DFT results

compound; space group; system; theory; remark; result; observed
Li2CrCl4; C2/c; -; r2SCAN meta-GGA; not the ground state; largest spin moment on one atom 3.596 μB; -
KTlCl2; R-3m; neutral hydrogen interstitial (H_i), 28-atom host supercell; mBJ; doubtful: differences from other cells or methods may come from unequal k-meshes, smearings or other settings; largest spin moment on one atom 0.439 μB; -
Cs2VF4 (100) surface; I4/mmm; 6.3 Å thick film; r²SCAN+D3(BJ)-ATM; not the ground state; largest spin moment on one atom 2.424 μB; -
KLa2MnO5; Immm; -; HSE06 hybrid DFT; -; largest spin moment on one atom 3.445 μB; -
sodium manganese trichloride; R-3; -; r²SCAN+rVV10; -; largest spin moment on one atom 4.562 μB; -
Cs2RhF4Cl2 (100) surface; I4/mmm; 3.5 Å thick film; HSE03; -; largest spin moment on one atom 0.702 μB; -
MnCo3Ga2; Cmmm; -; HSE06 hybrid DFT; -; largest spin moment on one atom 3.808 μB; -
V2TiMoO8 (001) surface; Immm; 9.8 Å thick film; HSE06 hybrid DFT; -; largest spin moment on one atom 1.556 μB; -
EuHgPb; P63mc; (10-10) surface, 4.3 Å film; DFT (PBEsol); -; largest spin moment on one atom 6.990 μB; -
barium trisulfide; P21212; lanthanum replacing barium (La_Ba) (10-fold site), 1-in-8 replacement; r2SCAN meta-GGA; -; largest spin moment on one atom 0.076 μB; -
LiFeSi2O6 pyroxene (001) surface; C2/c; 9.9 Å thick film; HSE06 hybrid DFT; not the ground state; largest spin moment on one atom 4.083 μB; -
VCl3; P-31m; -; DFT-LDA; -; largest spin moment on one atom 1.947 μB; -
SrFe2O6; P-31m; -; HSE06 hybrid DFT; -; largest spin moment on one atom 2.548 μB; -
MgLa2IrO6; P21/c; (010) surface, 11.2 Å film; HISS; -; largest spin moment on one atom 0.602 μB; -
MnIr4 (001) surface; I4/m; 3.8 Å thick film; r²SCAN+SOC; not the ground state; "largest spin moment on one atom 4.234 μB; largest orbital moment on one atom, in size 0.043 μB"; -
MoAgCl6; R-3; -; HSE06 hybrid DFT; -; largest spin moment on one atom 0.912 μB; -
Rb2P2MnS6; P21/c; -; GAM; -; largest spin moment on one atom 4.478 μB; -
CsUAuSe3; Cmcm; -; HISS; -; largest spin moment on one atom 1.941 μB; -
ZnVO3 (001) surface; P-1; 15.0 Å thick film; HSE06 hybrid DFT; -; largest spin moment on one atom 0.802 μB; -
åkermanite-type Ba2CoGe2O7; -; -; vdW-DF2; -; largest spin moment on one atom 2.530 μB; ordered moment 2.7 μB (melilite type, orthorhombic Cmm2 description, single crystal, for Co, 4 K, spherical neutron polarimetry)
Mg2Cr2Fe4B7C; Fmm2; intermediate pair; r2SCAN meta-GGA; -; largest spin moment on one atom 1.694 μB; -
Rb2MgMnF6; P4/mmm; -; r²SCAN+rVV10; not the ground state; largest spin moment on one atom 4.391 μB; -
β-nickel pyrophosphate; -; -; PBEsol+SOC; not the ground state; "largest spin moment on one atom 1.628 μB; largest orbital moment on one atom, in size 0.184 μB"; -
Sc4TiIn5 (110) surface; P4/mmm; 8.8 Å thick film; r2SCAN meta-GGA; -; "largest spin moment on one atom 1.198 μB; spin polarisation near the Fermi level -40.62 %"; -